Computed values

r²SCAN run on tetragonal CuHfZr (space group No. 129) finished: formation energy = -0.1 eV/atom
r²SCAN run on L12 Pt₃V, uniaxial strain ε = +1.5% along [001] finished: volume = 15 Å³/atom; vs expt.: unstrained Pt3V (Pm-3m): volume 14.59 Å³/atom (diffraction)
GGA-PBEsol run on tetragonal Bi₄HgSn₂Zn (space group No. 82) finished: formation energy = 0.1 eV/atom
GGA-PBEsol run on Hg3Zn2Al (space group Cmmm) finished: formation energy = 0.1 eV/atom
HSE06 run on orthorhombic Al₂S₂Se (space group No. 71) finished: lowest optical phonon at the zone centre (negative if imaginary) = 63.78 cm⁻¹
GGA-PBEsol run on Sc4AsSe3 (space group Cmmm), +3% biaxial strain in the (001) plane, other dimensions held finished: lowest optical phonon at the zone centre (negative if imaginary) = 81.30 cm⁻¹
AM05 run on L12 Al₃Mg (remark: doubtful) finished: mean Fermi velocity = 12.84 10⁵ m/s
GGA-PBEsol run on rhombohedral Al₂Ga₂In₃P₇ (space group No. 160) finished: volume = 22 Å³/atom
GGA-PBEsol run on tetragonal CuNb₂Sb₃ (space group No. 115), under uniaxial strain of +1.5% in the [001] direction, other dimensions fixed (remark: without LO-TO splitting) finished: highest zone-center phonon frequency = 222 cm-1
N12 run on monoclinic Ca₅O₆Sr (space group No. 12), (001) biaxial strain, ε = -1% finished: energy relative to the unstrained cell = 2.454 meV/atom, mean in-plane stress, positive in tension = -2.447 GPa
HSE06 run on orthorhombic Cu₂S₄SiZn (remark: without LO-TO splitting) finished: highest zone-center phonon frequency = 531 cm-1
GGA-PBEsol run on cubic Fe₂MnSi (space group No. 225), (110) biaxial strain, ε = -1.6% finished: lowest optical phonon at the zone centre (negative if imaginary) = 255.7 cm⁻¹